First-principles data

At the LDA level, B2 RuAl (Pm-3m) (on the lattice of RuGa) (remark: without LO-TO splitting) shows a highest Γ-point phonon frequency of 318 1/cm.
According to LDA, Pb3CdTe4 (Imma) (-0.8% biaxial strain in the (100) plane) has a calculated energy gap of 0.00 eV.
At the PBEsol level, inverse perovskite PbSr<sub>3</sub>O shows an incompressibility of 46 GPa.
According to PBEsol, Al<sub>4</sub>CuAg (Cmmm) has a density of 4.444 g/cc, an average nearest-neighbor distance of 2.531 Å, an a of 6.078 Å, a b lattice parameter of 8.338 Å, a c-axis length of 4.119 Å and an average distance from the Ag site to its 10 nearest neighbors of 2.696 Å.
At the PBE level, Te<sub>2</sub>V<sub>2</sub>O<sub>9</sub> (Fdd2) (+1% biaxial strain in the (001) plane) shows a total energy per atom referenced to zero strain of 0.172 meV per atom and an average in-plane stress (tensile positive) of 0.486 GPa.
At the PBE level, Sr2ZrO4 (Pbam) (+1% biaxial strain in the (010) plane, other dimensions held) shows an average nearest-neighbor distance of 2.246 Å, a minimum distance from Sr to its nearest neighbors of 2.522 Å and a longest Sr–neighbour distance in the first coordination sphere of 2.972 Å.
At the optB86b-vdW level, PtFe (R-3m) (-3% biaxial strain in the (0001) plane) (remark: not the ground state) shows a calculated energy gap of 0.00 eV. When unstrained PtFe (P4/mmm) is measured, the band gap is 0 eV (metallic, no gap).
At the PBEsol level, Heusler SnCuNi<sub>2</sub> shows an a of 5.897 Å, a density of 9.707 g/cc and an average nearest-neighbor distance of 2.553 Å. As measured, it has a = 5.934 Å (D0_3).
At the revTPSS level, ordered PtGe<sub>0.5</sub>Si<sub>0.5</sub> (P2<sub>1</sub>/m) (remark: doubtful: it includes the strain energy of another functional's geometry) shows a formation energy per atom of -0.60 eV per atom.
According to PBEsol, ordered Si<sub>0.5</sub>Sn<sub>0.5</sub> (P6<sub>3</sub>mc) has a density of 4.540 g/cc, an average nearest-neighbor distance of 2.590 Å, an a of 4.233 Å, a c-axis length of 20.76 Å and an average distance from the Sn site to its 4 nearest neighbors of 2.593 Å.
According to PBEsol, PtSb<sub>2</sub> (Pa-3) (on the lattice of PtBi2) has an average nearest-neighbor distance of 2.787 Å and an average distance from the Sb site to its 4 nearest neighbors of 2.817 Å.
At the PBEsol level, InCuSSe (Cc) (remark: doubtful: the gap is so narrow that the bands may be crossed or inverted) shows a calculated energy gap of 0.05 eV. In the lab, InCuSSe (alloy, I-42d) shows a band gap of 1.2 eV.
According to SCAN, PdCoFeMn (Pmm2) (on the lattice of MnFeCoNi) has a calculated energy gap of 0.00 eV.
At the PBEsol level, Nb<sub>2</sub>BAs (P6<sub>3</sub>/mmc) shows a near-Fermi-level density of states (DOS, window half-width ≈ 0.2 eV) of 0.304 states/eV per atom.
According to PET-OMat-S (machine-learned potential), In7AlSb7As (Pm) has a V/N of 34.8 Å3/atom.
At the HSE06 level, CrPS<sub>4</sub> (C2/m) (spins alternating (110) planes) shows a calculated direct gap E<sub>g</sub>,dir of 2.646 eV and a highest spin moment of any atom of 2.769 Bohr magnetons. In experiments on CrPS4 (C2/m), the optical gap is 1.4 eV (optical absorption edge) and the ordered moment is 2.8 μB (for Cr, 3 K, neutron powder diffraction).